Computed values

Within HISS, the V-Ir compound VIr3 [Pm-3m, no. 221] is found to have a volume of 13 Å³/atom. In experiments on VIr3 (Pm-3m), the volume is 13.83 Å³/atom (diffraction).
Na6Al2As3P [Cm] was studied in vdW-DF-C09, where its volume equals 23 Å³/atom.
Within AM05, In2Ga4PAs5 [Pmm2] is found to have a volume of 24 Å³/atom.
Within HISS, Al3InTe4 [I-42m] is found to have a volume of 29 Å³/atom.
CsPbBr3 (cesium lead tribromide) [I4/mcm, no. 140] (+0.8% biaxial strain in the (110) plane) was studied in r²SCAN, where its volume equals 41 Å³/atom. As measured, unstrained CsPbBr3 (Pnma) has a volume of 39.66 Å³/atom (293 K, diffraction).
Within MACE-MPA-0 (machine-learned potential), barium strontium tin sulfide (Ba3Sr2SnS6) [C2, no. 5] is found to have a volume of 31 Å³/atom.
tetragonal yttrium disilicide was studied in PET-OMat-S (machine-learned potential), where its volume equals 19 Å³/atom. As measured, YSi2 (P6/mmm) has a volume of 17.71 Å³/atom (diffraction).
Within HSE, SiGe4C [P3m1, no. 156] (+0.75% uniaxial strain along [1-100]) is found to have a volume of 19 Å³/atom.